formula & symmetry & case & observed & method & remark & result \\
\hline
Ti4GaSn & P-6m2 & - & - & r²SCAN & - & lowest ω$_{opt}$(Γ) (< 0 if imaginary) 84.89 1/cm \\
MnNi3Ga2 & P-3m1 & +1.5% biaxial strain in the (0001) plane, other dimensions held & - & HSE & - & magnetic moment 1.00 μB per atom \\
AlRu$_3$NbTi & Amm2, orthorhombic & - & - & SCAN & - & DOS near E$_F$ (about ±0.2 eV) 0.158 states/eV per atom \\
In$_3$AlAg$_4$Mg$_2$Sr$_2$ & Cm, monoclinic & - & - & r²SCAN & - & crystal density 5.845 g/cm^3; mean nearest-neighbor separation 2.875 angstrom; a-axis lattice constant 17.30 angstrom; length of lattice vector b 4.699 angstrom; c 8.126 angstrom; β angle of the conventional unit cell 118.0 deg \\
γ′-tetracobalt nitride & - & -2% strain applied along the [111] axis & - & PET-OMat-S (machine-learned potential) & - & lowest ω$_{opt}$(Γ) (< 0 if imaginary) 98.58 1/cm \\
ordered Ge$_{0.5}$Si$_{0.5}$O$_2$ & Cmmm, orthorhombic & under biaxial strain of -2% in the (001) plane & - & r²SCAN & - & maximum first-shell bond length around germanium 1.871 angstrom; perpendicular strain ε$_⊥$ along the (001) normal 1.211 % \\
Al$_3$PtTi$_2$ & P3m1, trigonal & - & - & r²SCAN+SOC & - & DOS near E$_F$ (about ±0.2 eV) 0.546 states/eV per atom \\
SnGe$_3$Se$_3$Te & Pm, monoclinic & - & - & rVV10 & - & m$_h$* (harmonic average over directions) 0.398 m_e; G$_H$ 14.84 GPa; isotropic Young's modulus in the Voigt–Reuss–Hill (VRH) scheme 37.47 GPa; Voigt-Reuss-Hill Poisson ratio ν$_{VRH}$ 0.262 \\
wurtzite GaP & P63mc & - & GaP (P63mc): band gap 2.19 eV (nanostructure, film, 10 K, photoluminescence excitation) & DFT-LDA & - & calculated band-gap energy 1.27 eV \\
Mo$_2$Ta & P4/nmm, tetragonal & - & - & r²SCAN & - & heat of formation -0.11 eV per atom \\
Ga$_2$CuHf & P4/mmm, tetragonal & - & - & DFT-LDA & - & DOS near E$_F$ (about ±0.2 eV) 0.312 states/eV per atom; ⟨v$_F$⟩ 6.765 10⁵ m/s \\
AsSeBr & P6$_3$mc, hexagonal & - & - & rev-vdW-DF2 & doubtful & c-axis component of the lattice thermal conductivity tensor at 300 K 0.727 W/(m·K) \\
ZrZn$_6$O$_8$ & Fm$\bar{3}$m, cubic & - & - & r²SCAN & - & heat of formation -1.83 eV per atom \\
PdPt$_2$Sc & P4/mmm, tetragonal & - & - & GGA-PBEsol & - & DOS near E$_F$ (about ±0.4 eV) 0.684 states/eV per atom; highest Gamma-point phonon wavenumber of the calculated cell 237.9 1/cm \\
BiAlZnS & R3m, rhombohedral & - & - & GGA-PBEsol & - & heat of formation -0.25 eV per atom \\
Au$_2$BaSiTe$_3$Se & P1, triclinic & - & - & r²SCAN & - & V/N 32.3 Å³ per atom \\